| compound | symmetry | case | method | remark | result | lab value |
|---|---|---|---|---|---|---|
| C4H4As8 | P2_1/c, no. 14 | at 12 GPa | r2SCAN meta-GGA | - | V/N 13.4 A^3/atom | - |
| C6H12O6Re2S2 | P-1, no. 2 | at 8 GPa | r2SCAN+rVV10 | doubtful | average electron effective mass 1.95 m_e | - |
| Al2BIn2P5 | Cm, no. 8 | (010) biaxial strain, ε = -2.4% | SCAN+rVV10 | - | calculated direct gap Eg,dir 0.949 eV | - |
| A15 AuNb3 | - | (111) biaxial strain, ε = +3% | MACE-MPA-0 (machine-learned potential) | - | V/N 18.3 A^3/atom | unstrained AuNb3 (Pm-3n): volume 17.73 Å³/atom (diffraction) |